DFT results

Calculations on vanadium incorporated on the tellurium sublattice in Fr4TeO5 (space group I4) (1 in 4) with HSE06 hybrid DFT (remark: doubtful: the cell's symmetry or starting geometry may have kept it from a lower structure) yield a calculated widest gap near the Fermi level of 1.350 eV, a calculated gap between filled and empty levels of 1.350 eV and a largest spin moment on one atom of 0.276 μB. With HSE06 hybrid DFT, we obtain for Te_S (site 2 of 3) in wurtzite-stannite Cu2HgGeS4 (space group Pmn2_1) (1 in 16) a calculated widest gap near the Fermi level of 1.050 eV and a calculated gap between filled and empty levels of 1.050 eV. As measured, undoped Cu2HgGeS4 (high-temperature orthorhombic, Pmn21) has a band gap of 1.6 eV. With HSE06 hybrid DFT, we obtain for Sb_P (site 2 of 2) in sodium calcium pyrophosphate (Na2CaP2O7) (space group P-1) (1 in 8) a calculated widest gap near the Fermi level of 5.568 eV and a calculated gap between filled and empty levels of 5.568 eV. With r²SCAN0, we obtain for delafossite copper gallium oxide (space group R-3m) a calculated widest gap near the Fermi level of 3.657 eV and a calculated gap between filled and empty levels of 3.657 eV. Experiment gives it a band gap of 2.55 eV (powder, optical absorption). With SOGGA, we obtain for V_Te (q = 0) in CsRbTe (space group F-43m) (24-atom cell) a calculated widest gap near the Fermi level of 1.349 eV and a calculated gap between filled and empty levels of 0.418 eV. Calculations on Au substituting for Ge in stannite Cu2ZnGeSe4 (space group I-42m) (1 in 4) with HSE06 hybrid DFT (remark: doubtful: a missing or small moment may come from starting with too little spin, or none) yield a calculated widest gap near the Fermi level of 0.376 eV and a calculated gap between filled and empty levels of 0.000 eV. Experiment gives undoped Cu2ZnGeSe4 (tetragonal) a band gap of 1.63 eV. With HSE06 hybrid DFT, we obtain for a neutral O interstitial in Mg2AgF5 (space group Cmcm) (48-atom cell) (remark: doubtful) a calculated widest gap near the Fermi level of 2.546 eV, a calculated gap between filled and empty levels of 2.546 eV, a net spin moment of the cell of 2 μB and a largest spin moment on one atom of 1.226 μB. With HSE06 hybrid DFT, we obtain for vanadium incorporated on the uranium sublattice in Cs2US4 (space group I4/mmm) (1 in 5) (remark: doubtful) a calculated widest gap near the Fermi level of 0.918 eV and a calculated gap between filled and empty levels of 0.918 eV. Calculations on Cs5F4Cl (space group C2/m) with HSE06 hybrid DFT yield a calculated widest gap near the Fermi level of 6.615 eV and a calculated gap between filled and empty levels of 6.615 eV. With DD-r²SCANH, we obtain for V substituting for Si (site 1 of 2) in SiO2 (space group C2/c) (4.17% V) a calculated widest gap near the Fermi level of 6.784 eV, a calculated gap between filled and empty levels of 6.784 eV, a net spin moment of the cell of 1 μB and a largest spin moment on one atom of 0.948 μB. Experiment gives undoped SiO2 (phase not stated) a band gap of 9.0 eV (indirect). With optB88-vdW, we obtain for InGa2AlAs4 (space group I-4) a calculated widest gap near the Fermi level of 0.473 eV and a calculated gap between filled and empty levels of 0.473 eV. Calculations on tetragonal scheelite BiVO4 (space group I41/a) with RS-DDH yield a calculated widest gap near the Fermi level of 3.276 eV and a calculated gap between filled and empty levels of 3.276 eV. With r2SCAN meta-GGA, we obtain for S_Se (site 2 of 3) in SnPSe3 (space group P2_1/c) (1 in 24) a calculated widest gap near the Fermi level of 1.918 eV and a calculated gap between filled and empty levels of 1.918 eV. In experiments on undoped SnPSe3 (P21/c), the band gap is 1.73 eV (single crystal). With r2SCAN meta-GGA, we obtain for MgGa2SnAs4 (space group I-42m) a calculated widest gap near the Fermi level of 0.774 eV and a calculated gap between filled and empty levels of 0.774 eV. Calculations on strontium thioaluminate (SrAl2S4) (space group Cccm) with AM05 yield a calculated widest gap near the Fermi level of 3.974 eV and a calculated gap between filled and empty levels of 3.974 eV. Calculations on Ga3AlSe4 (space group P3m1) with r²SCAN+rVV10 yield a calculated widest gap near the Fermi level of 1.284 eV and a calculated gap between filled and empty levels of 1.284 eV.